According to r²SCAN+rVV10, beta-NaFeO2-type InLiSe₂ has a high-frequency edge of the phonon DOS of 369 cm-1, a frequency of the highest longitudinal optical (LO) mode at the Γ point of 369 cm-1, an arithmetic mean of the phonon frequencies of 181 cm-1, a first-moment Debye temperature of 347 K, a largest gap in the phonon spectrum of 95 cm-1 and a zero-point energy (ZPE) of 33.7 meV atom⁻¹. When it is measured, the Debye temperature is 265 K (calorimetric, adiabatic microcalorimetry from 2 K). According to r²SCAN+U, Mn₃YSr₂O₈ (space group P4/mmm) (remark: may be too low, without LO-TO splitting) has a high-frequency edge of the phonon DOS of 577 cm-1. At the r²SCAN+U level, Ag2NiPdO4 (space group P2/m) (remark: may be too low, without LO-TO splitting) shows a high-frequency edge of the phonon DOS of 638 cm-1. According to r²SCAN+U, VHfBa₂O₆ (space group I4/mmm) has a high-frequency edge of the phonon DOS of 784 cm-1, an arithmetic mean of the phonon frequencies of 301 cm-1, a first-moment Debye temperature of 577 K, a largest gap in the phonon spectrum of 91 cm-1, a zero-point energy (ZPE) of 55.9 meV atom⁻¹ and a constant-volume specific heat (Cv, 298 K) of 0.341 J/g·K. At the DFT-r2SCAN level, SnLa₆O₁₂ (space group P1̄) (remark: has imaginary modes; may be too low, without LO-TO splitting) shows a high-frequency edge of the phonon DOS of 561 cm-1. According to DFT-r2SCAN, monoclinic Cu₂SiS₃ (space group Cc) has a high-frequency edge of the phonon DOS of 581 cm-1, a frequency of the highest longitudinal optical (LO) mode at the Γ point of 581 cm-1, an arithmetic mean of the phonon frequencies of 243 cm-1, a first-moment Debye temperature of 466 K, a largest gap in the phonon spectrum of 46 cm-1 and a zero-point energy (ZPE) of 45.2 meV atom⁻¹. According to DFT-r2SCAN, Wadsley–Roth WNb₁₂O₃₃ has a high-frequency edge of the phonon DOS of 1032 cm-1, an arithmetic mean of the phonon frequencies of 372 cm-1, a first-moment Debye temperature of 713 K, a largest gap in the phonon spectrum of 17 cm-1, a zero-point energy (ZPE) of 69.1 meV atom⁻¹ and a constant-volume specific heat (Cv, 298 K) of 0.474 J/g·K. According to DFT-r2SCAN, TiCaTeO₆ (space group P3̄1c) has a high-frequency edge of the phonon DOS of 747 cm-1, a frequency of the highest longitudinal optical (LO) mode at the Γ point of 747 cm-1, an arithmetic mean of the phonon frequencies of 391 cm-1, a first-moment Debye temperature of 750 K, a largest gap in the phonon spectrum of 36 cm-1 and a zero-point energy (ZPE) of 72.8 meV atom⁻¹. At the DFT-r2SCAN level, CuS₃O₉ (space group Cc) shows a high-frequency edge of the phonon DOS of 1374 cm-1, a frequency of the highest longitudinal optical (LO) mode at the Γ point of 1374 cm-1, an arithmetic mean of the phonon frequencies of 486 cm-1, a first-moment Debye temperature of 933 K, a largest gap in the phonon spectrum of 213 cm-1 and a zero-point energy (ZPE) of 90.5 meV atom⁻¹. According to r²SCAN+rVV10, MgSiS₃ (space group P2₁/m) has a high-frequency edge of the phonon DOS of 657 cm-1, a frequency of the highest longitudinal optical (LO) mode at the Γ point of 657 cm-1, an arithmetic mean of the phonon frequencies of 273 cm-1, a first-moment Debye temperature of 525 K, a largest gap in the phonon spectrum of 24 cm-1 and a zero-point energy (ZPE) of 50.9 meV atom⁻¹. At the r²SCAN+U level, Ga₂MnO₄ (space group Fd3̄m) shows a high-frequency edge of the phonon DOS of 705 cm-1, an arithmetic mean of the phonon frequencies of 362 cm-1, a first-moment Debye temperature of 694 K, a largest gap in the phonon spectrum of 40 cm-1, a zero-point energy (ZPE) of 67.3 meV atom⁻¹ and a constant-volume specific heat (Cv, 298 K) of 0.516 J/g·K. According to DFT-r2SCAN, Bi2MgSnO6 (space group R3) has a high-frequency edge of the phonon DOS of 656 cm-1, an arithmetic mean of the phonon frequencies of 309 cm-1, a first-moment Debye temperature of 593 K, a largest gap in the phonon spectrum of 61 cm-1, a zero-point energy (ZPE) of 57.4 meV atom⁻¹ and a constant-volume specific heat (Cv, 298 K) of 0.307 J/g·K.